First-principles data

We ran DFT-LDA on ZrSnSe4 [P-4m2] (at 3 GPa) and found that its calculated energy band gap is 0.00 eV. When WTiSi2 [P-6m2, #187] is calculated with DFT (PBE), the bulk modulus is 169 GPa. We ran DFT (PBEsol) on ordered ZnS0.4Se0.4Te0.2 [I4mm, #107] and found that its formation enthalpy is -0.41 eV per atom. When TlInS2-III (+1% (11-20) biaxial strain) is calculated with B3LYP, the calculated Eg (direct) is 2.384 eV. Experimentally, unstrained TlInS2 (layered, C2/c) has a smallest direct gap of 2.58 eV (10 K, absorption and reflection spectroscopy). We ran PET-MAD-S 1.6 (machine-learned potential) on ordered Si1.5Ge1.5N4 [C2, #5] (remark: without LO-TO splitting) and found that its maximum zone-center phonon frequency (no LO-TO splitting) is 929 1/cm. We ran DFT (PBEsol) on ordered Ga0.5Al0.5Bi [P3m1, #156] and found that its cell volume per atom is 31.9 Å3/atom. When W2MoS5Se [Cm] (+2% uniaxial strain along [010]) is calculated with GFN1-xTB (tight binding) (remark: doubtful), the me* is 0.86 m₀. When PbGa2H2 [P-3m1, #164] is calculated with DFT (r2SCAN), the calculated energy band gap is 0.00 eV. We ran DFT (PBE) on HfCoNi2Si4 [Pm, #6] (-0.8% [100] uniaxial strain) and found that its density of electronic states g(E) within roughly 0.2 eV on either side of the Fermi level is 0.514 states/eV per atom, its energy difference ΔE with respect to the unstrained lattice is 0.481 meV atom⁻¹ and its axial stress under uniaxial loading (tensile positive) is -1.279 GPa. We ran DFT (PBEsol) on Mn3Ir [P63/mmc, #194] (+4.5% [1-100] uniaxial strain) and found that its density of electronic states g(E) within roughly 0.2 eV on either side of the Fermi level is 1.091 states/eV per atom. When Sc2AsPO8 [I-4m2, #119] (+3% [100] uniaxial strain) is calculated with DFT (PBE), the unit cell dimension c is 5.958 Å, the calculated density is 3.834 g/cc, the ⟨dNN⟩ is 1.731 Å, the minimum first-shell distance around P is 1.558 Å, the distance from phosphorus to the furthest atom in its first coordination sphere is 1.563 Å and the ⟨ε⊥⟩ is -0.480 %. We ran DFT (PBE) on ordered MgSn0.5Si0.5O3 [R3, #146] (+2.4% [0001] uniaxial strain) and found that its static relative permittivity is 11.6. We ran DFT-LDA on ordered Si0.5Ge0.25Sn0.25 [P3m1, #156] and found that its calculated energy band gap is 0.00 eV. We ran DFT (PBE) on GaAlP2 [P-4m2] (-1% biaxial strain in the (001) plane) and found that its length of lattice vector a is 3.856 Å, its unit cell dimension c is 5.550 Å, its calculated density is 3.192 g/cc, its ⟨dNN⟩ is 2.374 Å, its minimum first-shell distance around P is 2.372 Å and its distance from phosphorus to the furthest atom in its first coordination sphere is 2.379 Å. When Pt3NiSi4 [Pmc21] is calculated with DFT (PBE), the calculated energy band gap is 0.00 eV. We ran DFT-LDA on BaSrZr2O6 [Amm2] (-1% biaxial strain in the (001) plane) and found that its cell volume per atom is 13.9 Å3/atom. We ran PBE0 on RbIF2 [R-3m, #166] and found that its calculated energy band gap is 4.74 eV. We ran PET-OMAD-S (machine-learned potential) on ordered Ba0.5Ca0.5FCl [R-3m, #166] and found that its cell volume per atom is 23.2 Å3/atom. When BaAl2SnO6 [R32, #155] is calculated with rigid-ion Morse (force field), the cell volume per atom is 11.1 Å3/atom. We ran DFT (PBEsol) on MgHg2Te3 [I-4m2, #119] (-1.6% [110] uniaxial strain) and found that its energy difference ΔE with respect to the unstrained lattice is 0.596 meV atom⁻¹ and its axial stress under uniaxial loading (tensile positive) is -0.340 GPa. When InAl3O6 [R-3] is calculated with DFT (PBEsol), the static relative permittivity is 9.4. When ZnGaAlO4 [Imma, #74] is calculated with DFT (r2SCAN), the Voigt–Reuss–Hill shear modulus is 97.99 GPa, the Hill-averaged Young's modulus is 253.5 GPa, the VRH Poisson's ratio is 0.293, the polycrystalline longitudinal elastic wave velocity vl is 7.853 km s⁻¹ and the S-wave velocity of the polycrystalline material is 4.246 km s⁻¹. We ran DFT (PBE) on rock-salt SiC [Fm-3m, #225] (remark: doubtful: it includes the strain energy of another functional's geometry) and found that its total energy with respect to the R3m structure is 713.5 meV atom⁻¹. We ran MACE-MPA-0 (machine-learned potential) on MnFePd3Ni3 [P2/m, #10] and found that its bulk modulus is 167 GPa. We ran PBE+D3(BJ) on ordered Al0.25Ga0.75BNP [P-6m2, #187] and found that its formation enthalpy is -0.17 eV per atom. When ordered Ga0.75Al0.25P0.5As0.5 [Pm, #6] (-0.8% (001) biaxial strain) is calculated with PET-OMAD-S+D3(BJ) (machine-learned potential), the energy difference ΔE with respect to the unstrained lattice is 1.312 meV atom⁻¹ and the mean in-plane stress (negative in compression) is -1.268 GPa. When W2F5 [C2/c] (on the lattice of Cr2F5) is calculated with hybrid DFT (HSE06) (remark: doubtful: a missing or small moment may come from starting with too little spin, or none), the calculated energy band gap is 0.00 eV. We ran DFT (r2SCAN) on KCu2BN2 [I4/mmm] and found that its formation enthalpy is -0.04 eV per atom. We ran DFT (PBEsol) on tetragonal PbTiO3 (+0.8% [110] uniaxial strain) and found that its hole conductivity effective mass (directional harmonic mean) is 0.470 m₀, its energy difference ΔE with respect to the unstrained lattice is 0.473 meV atom⁻¹ and its axial stress under uniaxial loading (tensile positive) is 1.353 GPa. When C40 WSi2 is calculated with DFT (PBEsol) (remark: without LO-TO splitting), the maximum zone-center phonon frequency (no LO-TO splitting) is 419 1/cm. Experiment gives WSi2 (I4/mmm) a highest zone-centre phonon of 450 cm⁻¹ (film, Raman scattering). We ran DFT (PBE) on Hf4Co7Ge6 [Im-3m, #229] (+1.5% (110) biaxial strain) and found that its calculated density is 10.55 g/cc, its ⟨dNN⟩ is 2.506 Å, its minimum first-shell distance around Ge is 2.405 Å and its distance from germanium to the furthest atom in its first coordination sphere is 2.539 Å. When TiAg [P4/nmm, #129] is calculated with DFT (PBEsol), the lowest zone-center optical phonon frequency (negative if imaginary) is 142.7 1/cm.